First-principles data

Q: What does r²SCAN + SOC give for TiCoRuZn in P4mm?
A: The anisotropy constant K is -0.55 MJ/m³ and the magnetic anisotropy energy (MAE) is -0.18 meV per magnetic atom.

Q: What does r²SCAN+rVV10 give for RbTlThBr6 in P-31c?
A: The conduction-band density-of-states effective mass is 6.6 m₀, the NC (300 K) is 4.3e+20 cm⁻³, the energy separation between the two lowest conduction bands is 0.00 eV, the effective hole mass is 0.98 m₀, the valence-band density-of-states effective mass is 0.92 m₀ and the effective valence band density of states (300 K) is 2.2e+19 cm⁻³.

Task: estimate the DFT (r2SCAN) result for BaCa2LaIr in P4/mmm.
Answer: g(EF) 0.81 per eV per atom

Task: estimate the r²SCAN+rVV10 result for Ba2Ca3Sb4 in P2_1/c.
Answer: conduction-band density-of-states effective mass 5.1 m₀, NC (300 K) 2.9e+20 cm⁻³, energy separation between the two lowest conduction bands 0.00 eV, effective hole mass 0.81 m₀, valence-band density-of-states effective mass 1.6 m₀ and effective valence band density of states (300 K) 5.1e+19 cm⁻³

Q: What does r²SCAN+rVV10 give for Cs2Rb3TlCl6 in C2/m?
A: The E_hull is 30 meV atom⁻¹, the cohesive energy per atom is 3.28 eV atom⁻¹, the ρ_calc is 3.55 g/cm^3 and the formation energy per atom including spin-orbit coupling is -2.079 eV atom⁻¹.

Task: estimate the DFT (r2SCAN) result for TiTaCrRu in P4mm.
Answer: closest Ti–Cr contact distance 2.66 Å, closest Ta–Cr contact distance 2.67 Å and closest Ti–Ru contact distance 2.68 Å

Q: What does DFT (r2SCAN) give for La2PtAl6 in P-3m1?
A: The formation energy from the elements is -0.62 eV atom⁻¹.

Task: estimate the DFT (r2SCAN) result for Ca6N3I2Br in P-3m1.
Answer: in-plane electron effective mass m*ab 0.57 m₀ and me* along c 0.69 m₀

Task: estimate the DFT (r2SCAN) result for Ti2NbPt in Ama2.
Answer: average Ti Bader charge 1.09 e, average Nb Bader charge 0.36 e and average Pt Bader charge -2.55 e

Q: What does DFT (r2SCAN) give for MgTi3Ir4 in R-3m?
A: The g(EF) is 0.74 per eV per atom.

Q: What does DFT (r2SCAN) give for RuPt2Al4 in R-3m?
A: The ε2^inter(3 eV) is 9.9 and the ε2^inter(5 eV) is 7.7.

Task: estimate the DFT (r2SCAN) result for Pd3ScS4 in Pm-3n.
Answer: formation energy from the elements -0.87 eV atom⁻¹

Q: What does DFT (r2SCAN) give for Ti2CrCoIr2Ga2 in P-4m2?
A: The closest Co–Ga contact distance is 2.59 Å, the closest Ir–Ga contact distance is 2.59 Å, the closest Ti–Co contact distance is 2.59 Å, the closest Ti–Ir contact distance is 2.59 Å and the closest Ti–Cr contact distance is 2.65 Å.

Task: estimate the DFT (r2SCAN) result for BiRuO4 in C2/c.
Answer: electron m* at 15° relative to the c axis 0.68 m₀, electron mass parallel to the b-axis 1.2 m₀ and electron effective mass at 15° from the normal to the bc plane 2.3 m₀

Q: What does DFT (r2SCAN) give for ZrV6Sn6 in P6/mmm?
A: The Re εr at 633 nm wavelength is 4.7 and the optical dielectric constant (imaginary part, 633 nm) is 20.

Q: What does r²SCAN + SOC give for RbKCl6 in P2/m?
A: The spin-splitting energy ΔE (VB) is 0.00 meV, the spin-splitting parameter α of the valence band is 0.00 eV Å, the conduction-band spin splitting is 0.00 meV and the conduction-band spin-splitting constant α is 0.00 eV Å.

Q: What does DFT (r2SCAN) give for Sr2B2O5 in P-1?
A: The closest B–O contact distance is 1.36 Å and the closest Sr–O contact distance is 2.46 Å.

Q: What does DFT (r2SCAN) give for Ni5Pt3 in Cmmm?
A: The V/N is 12.6 Å^3/atom.

Q: What does r²SCAN+rVV10 give for C10H8N2 in P2_1/c?
A: The E_hull is 323 meV atom⁻¹, the cohesive energy per atom is 5.12 eV atom⁻¹ and the ρ_calc is 1.29 g/cm^3.

Task: estimate the r²SCAN+rVV10 result for Eu4AsS3 in I4/mmm.
Answer: closest Eu–S contact distance 2.92 Å and closest Eu–As contact distance 2.95 Å

Task: estimate the r²SCAN+rVV10 result for Na5AtBr4 in C2/m.
Answer: mean Na Bader volume 9.8 Å3, mean At Bader volume 54.6 Å3 and mean Br Bader volume 43.4 Å3

In experiments on MnO2 (rutile, P42/mnm), the ordered moment is 2.34 μB (for Mn, neutron scattering).
Q: What does hybrid DFT (HSE06) give for MnO2 in P4_2/m?
A: The max abs(m) in Mn atomic spheres is 2.70 μ_B.

Q: What does DFT (r2SCAN) give for BaZrF6 in Cmme?
A: The mean Ba Bader volume is 23.5 Å3, the mean Zr Bader volume is 9.3 Å3 and the mean F Bader volume is 14.3 Å3.

Task: estimate the DFT (r2SCAN) result for Y4Ni10Ga21 in C2/m.
Answer: elastic constant C44 78.3 GPa, elastic constant C55 63.3 GPa, elastic constant C66 65.2 GPa, elastic constant C15 12.6 GPa, elastic constant C25 -11.9 GPa and elastic constant C35 -2.1 GPa